r2SCAN meta-GGA gives hexagonal ErRhIn in P-62m a mean atomic volume of 21 Å³ per atom. As measured, ErRhIn (P-62m) has a volume of 20.59 Å³/atom (diffraction). r2SCAN meta-GGA gives the (001) surface of ZrTaAs in I4/mmm a surface formation energy of 1.4 J m-2. r2SCAN meta-GGA predicts that orthorhombic Mn3Co3Ga2 in Pmmm has a mean atomic volume of 13 Å³ per atom. r2SCAN meta-GGA gives the (1 0 0) monoclinic HfZrC surface in C2/m a CO adsorption energy (r2SCAN) of -3.042 eV. r2SCAN+rVV10 predicts that pyrochlore cadmium pyroantimonate has a shear modulus μ of 95 GPa and a Young's modulus (Y) of 243 GPa. HSE06 hybrid DFT predicts that AgMnP2S6 in C2 has a calculated band gap of 0.5 eV. r2SCAN meta-GGA gives the (2 2 1) cubic CoPd3 surface in Pm-3m a WF of 4.7 eV. r2SCAN+rVV10 gives the (1 1 0) orthorhombic BaMg2Si2O7 surface in Cmcm (atoms: as cut) a semilocal ionisation potential IP = E_vac − E_V of 7.58 eV and an electron affinity at the semilocal level of 2.64 eV. r2SCAN+D4 predicts that orthorhombic TaSe5 in Cmcm has a mean atomic volume of 25 Å³ per atom. r2SCAN meta-GGA predicts that trigonal Ba3SrNb2O9 in P-3m1 has a shear modulus μ of 56 GPa and a Young's modulus (Y) of 141 GPa. the Wannier-Mott model (on r2SCAN's masses and permittivity) predicts that SrMg2N2 in P-3m1 has an excitonic binding energy E_B from the Mott–Wannier model of 0.078 eV and an exciton radius in the hydrogenic Wannier-Mott model of 17.2 Å. r2SCAN meta-GGA predicts that the (10-10) trigonal Zr3Co surface in P-3m1 has a WF of 3.6 eV. r2SCAN meta-GGA predicts that the (20-21) hexagonal Sc2Ni3Ru surface in P63/mmc has a surface formation energy of 2.1 J m-2. GGA-PBEsol gives ε1-tricopper germanide in Pmmn a magnetic moment per atom of 0.0 μ_B/atom. evGW0 gives monoclinic SrZrGeO5 in C2/c a calculated band gap of 6.6 eV. HSE06 hybrid DFT predicts that trigonal Bi4GeTe7 in P-3m1 has a calculated band gap of 0.8 eV. In experiments on it, the band gap is 0.21 eV (electrical resistivity).